DFT-PBEsol gives HfZrO4 (HZO) (Pmmn, #59) ((001) in-plane biaxial strain of -2%) (remark: without LO-TO splitting) an ω_max(Γ) of 706 cm-1.
DFT-PBE predicts that BaCo6As4 (P-6m2, #187) has an E_form of -0.22 eV atom⁻¹.
PW91 gives Ba2PbGeF12 (C2/m, #12) an E_form of -2.98 eV atom⁻¹.
r2SCAN+D3(BJ)-ATM predicts that K3TaO8 (I-42m, #121) ((001) in-plane biaxial strain of -0.75%) has a conduction-band effective mass of 1.52 m_e.
GFN1-xTB (tight binding) predicts that Al5PAs4 (I-4m2, #119) (remark: without LO-TO splitting) has an ω_max(Γ) of 411 cm-1.
DFT-PBE gives Pt6ZnSn (P4/mmm) (-2.4% uniaxial strain along [001]) a density of states N(E) averaged over approximately EF ± 0.2 eV of 0.740 states/eV per atom, an energy relative to the unstrained structure of 4.282 meV per atom and a stress along the uniaxial loading direction (positive for tension) of -3.208 GPa.
DFT-PBE predicts that ZrMoN2 (R-3m, #166) (P = 10 GPa) has a density of states N(E) averaged over approximately EF ± 0.2 eV of 0.509 states/eV per atom and a mean Fermi velocity ⟨vF⟩ of 5.009 10⁵ m/s.
rigid-ion Morse (force field) predicts that Zn2TiSiO6 (P4/mmm, #123) has a minimum optical phonon frequency ω_min at the Γ point (imaginary modes negative) of -255.5 cm-1.
DFT (LDA) predicts that YScAlN3 (P3m1, #156) (remark: doubtful: the gap is so narrow that the bands may be inverted) has a conduction-band effective mass of 0.27 m_e.
Experimentally, GaAlO3 (alloy, R-3c) has a band gap of 6.45 eV (film, XPS energy-loss onset). r2SCAN+D3(BJ)-ATM predicts that beta-GaAlO3 has a calculated direct gap Eg,dir of 4.493 eV.
DFT-PBEsol predicts that HfZnO3 (R32) (+1.5% uniaxial strain along [0001]) has an a-axis lattice constant of 5.235 Å, a lattice parameter c of 14.74 Å, a calculated density of 8.311 g/cm^3, an average distance from each atom to its closest neighbor of 2.024 Å, a shortest Hf nearest-neighbour distance of 2.031 Å and a longest Hf–X distance (X = first-shell neighbor) of 2.163 Å.
GFN1-xTB (tight binding) predicts that Si6Ge5Sn (Cm, #8) (applied [010]–[100] shear of +4.5%) has an energy relative to the unstrained structure of 4.146 meV per atom and a τ of 1.241 GPa.
revPBE gives GaAlN2 (P3m1, #156) (P3m1 ordering, 17% unlike pairs) an E_form of -0.73 eV atom⁻¹.
AM05 gives vaesite (nickel disulfide) a density of states N(E) averaged over approximately EF ± 0.4 eV of 0.743 states/eV per atom.
PET-OMat-S+D3(BJ) (machine-learned potential) predicts that pyrochlore ytterbium titanate ((001) in-plane biaxial strain of +3%) has an energy relative to the unstrained structure of 24.32 meV per atom and an average in-plane stress (tensile positive) of 10.98 GPa.
revPBE predicts that Pd3Hg (Pm-3m, #221) has a density of states N(E) averaged over approximately EF ± 0.2 eV of 1.032 states/eV per atom, a mean Fermi velocity ⟨vF⟩ of 3.217 10⁵ m/s, a GH of 34.53 GPa, a Young's modulus (Voigt–Reuss–Hill average) of 95.29 GPa, an elastic stiffness constant C11 of 152.1 GPa and an elastic stiffness constant C12 of 122.2 GPa.
DFT-PBE predicts that NaLiNi2O4 (C2/m, #12) (remark: doubtful) has a lattice parameter c of 5.377 Å.
PET-OMAD-S (machine-learned potential) gives BaSrTi2O6 (BST50) (P4mm, #99) (uniaxial strain ε = +1.2% along [100]) a minimum optical phonon frequency ω_min at the Γ point (imaginary modes negative) of -162.6 cm-1.
Experimentally, unstrained LiTi2O4 (Fd-3m) has a volume of 10.55 Å³/atom (diffraction). GFN1-xTB (tight binding) predicts that spinel LiTi2O4 (Fd-3m, #227) ((001) in-plane biaxial strain of +1.5%) has a cell volume per atom of 8.1 Å^3/atom.
rev-vdW-DF2 predicts that hexagonal GST-147 (P-3m1, #164) has a cell volume per atom of 31.6 Å^3/atom.
r2SCAN+rVV10 gives PbGe (F-43m, #216) (uniaxial strain ε = +0.8% along [111]) a density of states N(E) averaged over approximately EF ± 0.2 eV of 0.141 states/eV per atom, an energy relative to the unstrained structure of 0.459 meV per atom and a stress along the uniaxial loading direction (positive for tension) of 0.593 GPa.
MACE-MPA-0 (machine-learned potential) gives Pb4Sb2O (I4/mmm, #139) a minimum optical phonon frequency ω_min at the Γ point (imaginary modes negative) of -117.8 cm-1.
vdW-DF-cx gives ScNb2VB4 (P1, #1) a density of states N(E) averaged over approximately EF ± 0.4 eV of 0.456 states/eV per atom.
LDA (VWN) predicts that Janus SnSSe (P3m1) (+1.5% biaxial strain in the (0001) plane, other dimensions held) has a conduction-band effective mass of 0.31 m_e.
DFT-PBE gives beta-tin nitride (P63/m, #176) a cell volume per atom of 17.4 Å^3/atom.
HSE06@PBE gives MgAl2SnO6 (R32, #155) a calculated direct gap Eg,dir of 3.299 eV.
DFT-PBE predicts that WMo2AlN4 (Cm) has an a-axis lattice constant of 12.33 Å, a b-axis lattice constant of 3.087 Å, a lattice parameter c of 5.851 Å, a calculated density of 7.602 g/cm^3, an average distance from each atom to its closest neighbor of 1.940 Å and an angle β between the conventional lattice vectors a and c of 115.8 deg.
LAK gives Ta5NbSb2 (P-4m2, #115) ((001) in-plane biaxial strain of -2%) a density of states N(E) averaged over approximately EF ± 0.2 eV of 0.323 states/eV per atom, an energy relative to the unstrained structure of 21.27 meV per atom and an average in-plane stress (tensile positive) of -9.217 GPa.
Experiment gives unstrained Au (P63/mmc) a volume of 17.77 Å³/atom (diffraction). EAM (force field) gives hcp gold ((11-20) in-plane biaxial strain of +1.6%) a cell volume per atom of 17.0 Å^3/atom.
In the lab, HfO2 (monoclinic, P21/c) shows a smallest direct gap of 5.61 eV (powder, 300 K, diffuse reflectance). GW (G₀W₀@PBE) gives HfO2 (Pca21) a calculated direct gap Eg,dir of 6.185 eV.
DFT-PBEsol predicts that Mn2OSe (P-4m2) (+1% biaxial strain in the (001) plane) has a cell volume per atom of 15.8 Å^3/atom.
DFT-PBE gives TiTaSiGe (Pmmm, #47) ((010) in-plane biaxial strain of -2%) a cell volume per atom of 15.5 Å^3/atom.